{"formula": "Mg₂SiO₄", "sg": "Fddd", "measured": "Mg2SiO4 (Pnma): volume 10.34 Å³/atom (296 K, diffraction)", "xc": "PET-MAD-S 1.6 (machine-learned potential)", "atomic volume [A^3/atom]": 10}
{"formula": "BeZnGe₂N₄", "sg": "I4̄", "case": "pressurized to 1.5 GPa", "xc": "PET-OMat-S (machine-learned potential)", "atomic volume [A^3/atom]": 10}
{"formula": "intermetallic YTiPt", "sg": "P4/nmm", "xc": "rMS-RPBEl", "atomic volume [A^3/atom]": 22}
{"formula": "Pb₂SiO₄", "sg": "I4/mmm", "measured": "Pb2SiO4 (C2): volume 16.01 Å³/atom (diffraction)", "xc": "r²SCAN", "atomic volume [A^3/atom]": 13}
{"formula": "η-Ti₃N₂", "case": "pressurized to 15 GPa", "xc": "GFN1-xTB (tight binding)", "atomic volume [A^3/atom]": 10}
{"formula": "intermetallic GdCu₂In", "sg": "Fm3̄m", "measured": "volume 18.32 Å³/atom (diffraction)", "xc": "HSE12s", "atomic volume [A^3/atom]": 19}
{"formula": "ordered HfTa₁.₅Nb₀.₅N₃", "sg": "P6̄m2", "xc": "PBEsol", "atomic volume [A^3/atom]": 11}
{"formula": "magnesium silicide (Mg₂Si)", "sg": "P6̄2m", "measured": "Mg2Si (Fm-3m): volume 21.22 Å³/atom (diffraction)", "xc": "PBEsol", "atomic volume [A^3/atom]": 19}